- K4ZnP2 (R-3m), neutral Zn vacancy, 28-atom cell, from the pure elements: PBEsol+D3 (remark: doubtful: it includes the strain energy of another functional's geometry) formation enthalpy 2.59 eV
- Ge4Si3C (Cm, monoclinic), (010) slab, slab thickness = 9.4 Å: PET-OMat-S (machine-learned potential) γ_surf 0.80 J/m²
- diamond-cubic germanium, (111) slab, film thickness: 16.6 Å, termination: H: DFT-PBEsol VBM depth below vacuum 4.39 eV
- MnP-type PdGe (Pnma), (010) surface, 5.4 Å film: DFT-PBE density of states N(E) averaged over approximately EF ± 0.4 eV 0.447 states/eV per atom
- LiGaSe2 (I-42d): vdW-DF2 electron band mass 0.24 m₀
- Ti2CN (R-3m, rhombohedral), (11-20) slab, slab thickness = 4.5 Å: DFT (LDA) average nearest-neighbour interatomic distance 2.053 angstrom, film thickness measured between the outermost atomic centers 3.062 angstrom, smallest interatomic separation 2.004 angstrom
- ordered AlP0.2As0.6Sb0.2 (Cm, monoclinic), (010) slab, slab thickness = 4.1 Å: HSE06@PBE E_vac − E_CBM 3.44 eV
- NiFeMn (P3m1, trigonal), (11-20) slab, slab thickness = 3.6 Å: vdW-DF-C09 (remark: doubtful) density of states N(E) averaged over approximately EF ± 0.2 eV 1.774 states/eV per atom
- CdI2-type cobalt(IV) oxide, 2D sheet, 2L: rev-vdW-DF2 WF 7.93 eV
- ordered Mg0.5Cd0.5Se0.75Te0.25 (Pmm2, orthorhombic), neutral O interstitial defect, 32-atom simulation cell: HSE06@PBE calculated widest band gap in the vicinity of the Fermi level 1.915 eV, calculated energy gap between occupied and unoccupied states 1.915 eV
- boron monophosphide (BP) (P6_3/mmc, hexagonal), 2D sheet, 4L: DFT-HSE06 calculated smallest direct gap 0.600 eV [experimental value: BP (F-43m): smallest direct gap 4.25 eV (film, photo- and electroreflectance)]
- ordered Na0.5Li0.5MgF3 (Amm2, orthorhombic): DFT-PBEsol crystal density 3.054 g/cm³, average nearest-neighbour interatomic distance 2.010 angstrom, lattice parameter a 7.289 angstrom, lattice parameter b 2.960 angstrom, c-axis lattice parameter 9.705 angstrom, mean interatomic distance between sodium and its 8 nearest neighbouring atoms 2.400 angstrom
- Ca2PI (R-3m, rhombohedral), (11-20) slab, slab thickness = 17.2 Å: r2SCAN+D3(BJ) VBM depth below vacuum 3.95 eV
- ordered Sc0.5Al0.5N (P4/mmm, tetragonal), neutral Al vacancy, 32-atom simulation cell: TPSS (remark: doubtful) cell spin magnetic moment 0.955 Bohr magnetons
- CuIr (P-6m2, hexagonal), (11-20) slab, slab thickness = 6.6 Å: DFT-PBEsol density of states N(E) averaged over approximately EF ± 0.2 eV 1.236 states/eV per atom
- Co2Mn (P-3m1, trigonal), (0001) slab, slab thickness = 6.0 Å: DFT (LDA) (remark: doubtful) calculated energy gap 0.00 eV